First-principles data

CuPdNiGa in F-43m, cubic by optB88-vdW => calculated E_gap 0.00 eV
GaAl5P6 in Cm, monoclinic, (100)-plane biaxial strain: +3%, cell clamped out of plane by PBE0@PBE => calculated E_gap 2.81 eV
MgMnSe2 in Cm, monoclinic, cell parameters taken from MgMnS2 by DFT (PBE) (remark: doubtful) => calculated E_gap 0.00 eV
HfSnO4 in P-4m2, tetragonal by GW (G0W0@PBE) => calculated E_gap 2.91 eV
BaSrIrO4 in I4mm, tetragonal, -3% isotropic strain within the (001) plane by DFT (PBE) => calculated E_gap 0.00 eV
TiAgAl in P3m1, trigonal, cell parameters taken from TiCuAl by HSE03 => calculated E_gap 0.00 eV
orthorhombic germanium telluride, +2% isotropic strain within the (001) plane by LDA+SOC => calculated E_gap 0.51 eV; vs measured: unstrained GeTe (distorted rock salt, R3m): band gap = 0.6 eV
Ti2CN in P4/mmm, tetragonal, +1.5% isotropic strain within the (100) plane by DFT (PBE) => calculated E_gap 0.00 eV
La3LiAu2O6 in C2/m, monoclinic by DFT (PBEsol) => calculated E_gap 2.77 eV
YGa2AlN4 in R3m, rhombohedral by HSE06 hybrid DFT => calculated E_gap 1.90 eV
Ca3Cu2O4Cl2 in I4/mmm, tetragonal, +0.5% isotropic strain within the (001) plane by DFT (PBEsol) => calculated E_gap 0.00 eV; vs measured: unstrained Ca3Cu2O4Cl2 (I4/mmm): band gap = 1.4 eV (single crystal, 77 K, scanning tunnelling spectroscopy)
Ga4GeSe8 in C2/m, monoclinic by DFT-LDA => calculated E_gap 0.00 eV